Task: estimate the HISS result for Ag2WO4 (Pnn2) (on the r2SCAN structure).
Answer: calculated electronic band gap 3.60 eV
As measured, it has an optical gap of 3.22 eV (at an unstated temperature, on a commercial sample).

Q: What does r2SCAN0 give for arsenic anhydride (P2₁2₁2₁)?
A: The cell length a is 4.607 Å, the lattice constant b is 8.420 Å and the c-axis length is 8.627 Å.
Experiment gives it a = 4.626, b = 8.45, c = 8.646 Å (diffraction, on the paper's own axes).

Q: What does RPA give for B2 zirconium cobalt (on the r2SCAN structure)?
A: The E_coh is 5.31 eV/atom.

Task: estimate the AM05 result for Cs₂ZnGe₃Se₈ (P2₁2₁2₁) (remark: it relaxed far from the starting structure).
Answer: formation energy -0.65 eV/atom

Task: estimate the PBE0 result for dipotassium magnesium dicarbonate (R3̄m).
Answer: isotropic shear modulus 28.6 GPa, Young's modulus (isotropic average) 73.2 GPa, aggregate Poisson's ratio 0.279, elastic stiffness constant C11 162 GPa, elastic stiffness constant C12 51.8 GPa and elastic stiffness constant C13 23.7 GPa

Q: What does MS2 give for KIn(TeO₃)₂ (Pnma)?
A: The formation energy is -1.40 eV/atom.

Q: What does G0W0 from HSE06 give for Na2Ta4O11 (R-3c) (on the r2SCAN structure)?
A: The calculated electronic band gap is 5.77 eV.
Experimentally, it has a band gap of 4.1 eV (powder, UV-vis diffuse reflectance).

Q: What does r2SCAN+rVV10 with independent particles and HSE06's gap, where absorption reaches 1 per μm give for Tl3AsS4 (Pnma) (on the r2SCAN+rVV10 structure)?
A: The calculated optical bandgap is 2.57 eV.
When it is measured, the band gap is 1.8 eV.

Task: estimate the PBE0 result for orthorhombic calcium zirconium trioxide.
Answer: formation energy -3.45 eV/atom
Experiment gives CaZrO3 (Pnma) a formation enthalpy of -1766.9 kJ/mol (298 K).

Q: What does vdW-DF3-opt2 give for B2 TiRu (Pm3̄m)?
A: The cell length a is 3.059 Å.
Experimentally, it has a = 3.06 Å (CsCl type).

Task: estimate the RPBE result for Yb₂Ni₁₂P₇ (P6̄).
Answer: spin moment per Ni atom 0.00 μ_B

Task: estimate the BLYP result for KSb (P2₁/c).
Answer: cell length a 7.475 Å, lattice constant b 7.223 Å, c-axis length 13.848 Å and β 115.05 °
As measured, KSb (P21/c) has a = 7.156, b = 6.917, c = 13.355 Å (diffraction, on the paper's own axes).